Simulation summary

Crystal & Space group & Functional & Remark & Formation energy per atom [eV per atom] & measured \\
\hline
CsLuTi$_{2}$O$_{6}$ & Amm2, orthorhombic & DFT-PBE & - & -2.88 & - \\
Cu$_{2}$AsF & P$\bar{4}$m2, tetragonal & revPBE & - & -0.38 & - \\
Li$_{7}$VAs$_{4}$ & C2/c, monoclinic & rSCAN & doubtful: it includes the strain energy of another functional's geometry & -0.78 & - \\
Pt$_{3}$Ir$_{5}$Si$_{8}$ & Cm, monoclinic & PET-OMat-S (machine-learned potential) & - & -0.73 & - \\
NdNi5Sn & P63/mmc & DFT-PBE & - & -0.33 & - \\
Cd$_{3}$HgZn$_{2}$Se$_{6}$ & P3m1, trigonal & optB88-vdW & - & -0.56 & - \\
antiperovskite Fe$_{3}$NiN & - & DFT-PBEsol & - & -0.13 & - \\
C15 ZrCo2 & Fd-3m & DFT-PBEsol & doubtful: it includes the strain energy of another functional's geometry & -0.36 & formation enthalpy = -107 kJ/mol (298 K, direct synthesis calorimetry) \\